HSE predicts that Al2Mg2Se5 (Cc) has a computed band gap of 3.26 eV. HSE gives palladium(II) chloride (PdCl2) (C2/m) a computed band gap of 2.27 eV. HSE gives Sn3BaS4 (Pm) a computed band gap of 1.57 eV. r2SCAN0 gives AlKSi3O8 (Pna21) a computed band gap of 8.02 eV. GW (G₀W₀@r2SCAN) gives lithium beryllium phosphate (LiBePO4) (I-4) a computed band gap of 10.39 eV. HSE predicts that Cs3CuAu2Sb2 (C2/m) has a computed band gap of 1.70 eV. r2SCAN+rVV10 gives MnMg2N2 (I4/mmm) a computed band gap of 0.60 eV. HSEsol predicts that InLuN2 (R-3m) has a computed band gap of 2.71 eV. HSE predicts that K3P7S19 (P21) has a computed band gap of 2.87 eV. HSE predicts that gamma-aluminum oxyhydroxide (Cmc21) has a computed band gap of 7.24 eV. HSE predicts that NbCrSr2O6 (Fm-3m) has a computed band gap of 3.31 eV. Experiment gives NbCrSr2O6 (Fm-3m) a band gap of 2.36 eV (diffuse reflectance). an optimally tuned hybrid gives NiK2Cl6 (Fm-3m) a computed band gap of 2.35 eV.